MgMnO$_6$Te (No. 149), at 6 GPa by LDA (remark: not the ground state) → hole effective mass (harmonic mean over directions) 2.777 mₑ, max. atomic spin moment m$_s$ 2.549 Bohr magnetons
N$_2$Si$_2$Ti$_3$V (No. 164) by N12 (remark: doubtful: it includes the strain energy of another functional's geometry) → formation enthalpy -1.20 eV atom⁻¹
C6F15P (R-3), at 1.5 GPa by HSE06+D3 → calculated min. direct gap 6.322 eV
LaPd4Zn (F-43m) by RPA@r2SCAN → formation enthalpy -0.64 eV atom⁻¹
C$_3$Hf$_3$N$_2$Ta$_2$ (No. 139) by r2SCAN → calculated E$_{gap}$ 0.00 eV
Ti4IrRh3As4 (P-43m), on the lattice of Hf4IrRh3As4 by PBEsol → calculated min. direct gap 0.787 eV
CsLiTeBr4Cl2 (C2) by r2SCAN → K$_0$ 12 GPa
Gd2S3-type O$_3$Y$_2$ (No. 62), +0.8% biaxial strain in the (001) plane by r2SCAN → strain energy E$_s$ 1.518 meV atom⁻¹, mean in-plane stress (negative in compression) 2.369 GPa
Mn-Co-Al compound Mn$_2$Co$_2$Al$_7$ (No. 12), +2% biaxial strain in the (001) plane by MACE-MPA-0 (machine-learned potential) → strain energy E$_s$ 6.700 meV atom⁻¹, mean in-plane stress (negative in compression) 3.855 GPa
lead magnesium zinc sulfide Pb$_2$MgZnS$_4$ (No. 6) by LDA (remark: doubtful: it includes the strain energy of another functional's geometry) → formation enthalpy -0.76 eV atom⁻¹
Br$_8$C$_{10}$N$_2$ (No. 14), at 3 GPa by HSE06+D3(BJ) → calculated min. direct gap 3.281 eV
americium chloride AmCl$_3$ (No. 176) by r2SCAN → formation enthalpy -2.30 eV atom⁻¹ [expt.: formation enthalpy = -251.3 kcal/mol (298 K)]
InSbSeTe$_2$ (No. 160) by TPSS (remark: doubtful: the gap is so narrow that the bands may be inverted) → hole effective mass (harmonic mean over directions) 0.321 mₑ
CO$_2$-III (No. 64), +2.4% uniaxial strain along [100] by rev-vdW-DF2 → volume 14.5 Å3/atom [expt.: unstrained CO2 (Pa-3): volume = 14.82 Å³/atom (150 K, diffraction)]
C$_4$SiTa$_2$V (No. 156) by PBEsol → average DOS within approximately ±0.2 eV of the Fermi level 0.539 states/eV per atom
beta-NOTa (No. 14), at 5 GPa by SevenNet-0 (machine-learned potential) → volume 10.7 Å3/atom [expt.: NOTa (P21/c) at ambient pressure: volume = 10.66 Å³/atom (diffraction)]
YCo2Si2 (I4/mmm), at 20 GPa by r2SCAN → relative volume variation -9.651 %
ScAuPd (P4/mmm) by optB88-vdW → average DOS within approximately ±0.2 eV of the Fermi level 0.573 states/eV per atom
Ti5NbIr6 (Immm) by PBEsol → formation enthalpy -0.84 eV atom⁻¹
nickel hydride NiH$_3$ (No. 167) by r2SCAN → calculated E$_{gap}$ 0.00 eV
zirconium tantalum chromium carbide ZrTa$_2$CrC$_4$ (No. 160) by PBEsol → average DOS within approximately ±0.2 eV of the Fermi level 0.443 states/eV per atom, spin polarization P close to the Fermi level 28.12 %, max. atomic spin moment m$_s$ 1.659 Bohr magnetons
KBi2NbSe6 (C2/m) by SevenNet-0 (machine-learned potential) → volume 31.3 Å3/atom
C$_{18}$H$_{12}$ (No. 15), at 2 GPa by SCAN+rVV10 → hole effective mass (harmonic mean over directions) 1.606 mₑ
strontium vanadium oxide Sr$_2$VO$_3$ (No. 12) by AM05 → magnetic moment per atom 0.00 Bohr magnetons per atom